DFT results

GGA-PBEsol predicts that PdTi₂Zn in P4/mmm, no. 123 (ε_biaxial = -1%, strain plane (001)) has a DOS within ~0.4 eV of EF of 1.077 states/eV per atom.

r²SCAN gives SnGe4Te5 in Cm a calculated largest Eg near the Fermi energy of 0.493 eV and a calculated HOMO-LUMO gap of 0.493 eV.

RPBE predicts that S₃Te(111) surface in Im3̄m, no. 229 (t_film = 9.6 Å) (remark: doubtful: it includes the strain energy of another functional's geometry) has a γ_surf of -0.4 J/m².

HSE06@PBE predicts that a two-dimensional structure of MoSTe (remark: doubtful) has an EA of 3.0 eV.

r2SCAN+rVV10 predicts that Sb at the S position in S₂V in P3̄m1, no. 164 (dopant: Sb, 5.56%) has a DOS within ~0.4 eV of EF of 0.575 states/eV per atom.

GGA-PBE gives Ge at the Al position in AlBaHSi in P3m1, no. 156 (+0.5% biaxial strain in the (0001) plane (indexed on the ordered cell), 1 in 9) a lattice parameter a of 4.350 Å, a unit-cell parameter c of 5.189 Å and an atomic volume change ΔΩ/Ω0 of 0.062 %.

GGA-PBEsol predicts that InLaRh₂Sb(100) surface in I4mm, no. 107 (t_film = 6.6 Å) has an electron work function of 3.6 eV.

HSE06@PBE predicts that ordered Cd₀.₅Zn₀.₅Te(112̄0) surface in R3m, no. 160 (t_film = 4.5 Å) has a calculated Eg (direct) of 2.816 eV.

GGA-PBE predicts that ordered GeTe₀.₂₅S₀.₇₅ in Pm3̄m, no. 221 has a Voigt–Reuss–Hill shear modulus of 44.47 GPa, a Young's modulus (Voigt–Reuss–Hill average) of 106.5 GPa, a maximum phonon frequency at Γ (simulation cell) of 148.7 cm^-1, a Poisson's ratio (Hill) of 0.197, a polycrystalline longitudinal elastic wave velocity vl of 4.949 km/s and a polycrystalline shear wave velocity of 3.039 km/s.

HSE predicts that Si substituting for Sb (next to 6 Se) in a sheet of Sb2Se2Te (under -1.6% of biaxial strain in its plane, 7.14% Si) (remark: doubtful: differences from other cells or methods may come from unequal k-meshes, smearings or other settings) has a valence band maximum below the vacuum level of 5.2 eV.

GGA-PBE gives Ge at the Al position (site 2 of 3) in Al₂O₃ in R3̄, no. 148 (dopant: Ge, 6.25%) a total magnetic moment per cell of 0.998 μ_B and a largest local magnetic moment (spin contribution) of 0.368 μ_B.

PBE+D3(BJ) gives the (100) surface of InAl2PAs2 in Imm2 (6.1 Å film) a calculated energy band gap of 0.5 eV.

PBE+D3(BJ) gives ordered Ge₀.₅Si₀.₅O₂(100) surface in Pmn2₁, no. 31 (t_film = 7.0 Å) (remark: doubtful: it includes the strain energy of another functional's geometry) a γ_surf of 2.6 J/m².

rev-vdW-DF2 predicts that GeMnP₂Se₆ in C2, no. 5 has an average volume per atom of 24 A^3/atom.

MACE-MPA-0 (machine-learned potential) gives CoSiV in Pnma, no. 62 an average volume per atom of 12 A^3/atom. In experiments on it, the volume is 12.23 Å³/atom (293 K, diffraction).

GGA-PBEsol gives ordered Ta₀.₅Nb₀.₅N in P6̄m2, no. 187 a DOS within ~0.4 eV of EF of 0.091 states/eV per atom.

r²SCAN predicts that NiAs-type IrSn(101̄0) surface (t_film = 3.5 Å) has an electron work function of 4.6 eV.

PBE+D3(BJ) gives a sheet of WMoS3Se in Cm (1 layer) a calculated Eg (direct) of 1.769 eV.

LAK gives barite-type BaO₄Se(100) surface (t_film = 9.2 Å) (remark: doubtful: it includes the strain energy of another functional's geometry) a γ_surf of 0.6 J/m².

GGA-PBEsol predicts that the (0001) surface of Rh3Si2 in P-3m1 (5.0 Å film) has a mean NN distance of 2.388 Å, a geometric slab thickness excluding atomic radii of 3.088 Å and a minimum interatomic distance of 2.364 Å.

RPBE gives In at the Zn position (site 2 of 4) in S₂SeZn₃ in R3, no. 146 (1/12 substitution) (remark: doubtful: the moment doesn't fit the electron count, so bands are partly filled on this k-mesh) a total magnetic moment per cell of 0.778 μ_B and a largest local magnetic moment (spin contribution) of 0.157 μ_B.

GGA-PBE predicts that Li at the Zn position in ordered Mg₀.₇₅Zn₀.₂₅O in Cmmm, no. 65 (1/4 substitution) has a lattice parameter a of 6.009 Å, a lattice constant b of 8.529 Å, a unit-cell parameter c of 3.010 Å, an average distance from the impurity site to the 6 nearest atoms of 2.181 Å and an atomic volume change ΔΩ/Ω0 of -0.941 %.

GGA-PBE predicts that ordered HfSe₁.₇₅Te₀.₂₅ in Pm, no. 6 (remark: doubtful: it includes the strain energy of another functional's geometry) has a ΔHf of -1.3 eV atom⁻¹.

PBE0@PBE predicts that 3C-CSi has a calculated energy band gap of 2.9 eV. When it is measured, the band gap is 2.4 eV (beta).